Calculated properties

crystal; space group; system; theory; remark; result; experiment
tetragonal scheelite BiVO4; I41/a; uniaxial strain ε = -0.75% along [110]; PBEsol; -; atomic volume 13 Å^3/atom; unstrained BiVO4 (Pbcn): volume = 13.51 Å³/atom (diffraction)
orthorhombic RbKS3; Cmc21; uniaxial strain ε = +3% along [001]; PET-OMat-S (machine-learned potential); -; "ΔE vs. the undeformed cell 0.994 meV atom⁻¹; longitudinal stress in uniaxial tension (+) or compression (−) 0.332 GPa"; -
L12-ordered Fe3Pt; -; uniaxial strain ε = -2% along [001]; PET-OMat-S (machine-learned potential); -; "ΔE vs. the undeformed cell 0.557 meV atom⁻¹; longitudinal stress in uniaxial tension (+) or compression (−) -0.649 GPa"; -
orthorhombic Ba2GaVO6; Pmm2; -; PET-OMAD-S (machine-learned potential); without LO-TO splitting; highest phonon wavenumber at q = 0 (without LO–TO splitting) 700 cm⁻¹; -
W2MoReS8; Imm2; -; GFN1-xTB (tight binding); doubtful: it relaxed to a cell whose proportions differ from the given one's by over 8%; atomic volume 17 Å^3/atom; -
cubic Cs2TlBiF6; Fm-3m; -; LDA; -; "ρ 6.104 g/cm³; average distance from each atom to its closest neighbor 2.483 angstrom; a-axis lattice constant 9.521 angstrom; average nearest-neighbor distance at the 6-coordinate Bi site 2.222 angstrom"; a = 9.727 Å (diffraction)
rhombohedral Mg2TiSiO6; R3; +3% [0001] uniaxial strain, lateral dimensions fixed; PBE0; doubtful: it includes the strain energy of another functional's geometry; ΔE vs. the undeformed cell 16.77 meV atom⁻¹; -
HgZnS2; P3m1; -0.8% uniaxial strain along [0001]; PW91; -; "ΔE vs. the undeformed cell 0.396 meV atom⁻¹; longitudinal stress in uniaxial tension (+) or compression (−) -0.674 GPa"; -
zinc-blende MgTe; -; -; LDA; without LO-TO splitting; highest phonon wavenumber at q = 0 (without LO–TO splitting) 247 cm⁻¹; MgTe (phase not stated): zone-centre TO phonon = 235 cm⁻¹ (300 K, Raman spectroscopy)
tetragonal Cu2PbTiSe4; I-4; -; PBE; -; conduction-band effective mass 1.92 m_e; -
trigonal PtSSe; P-3m1; P-3m1 ordering, 25% unlike pairs; rev-vdW-DF2; -; calculated bandgap energy 0.0 eV; -
ZnGeCl6; -; nanosheet; PBE+SOC; -; VBM depth below vacuum 7.4 eV; -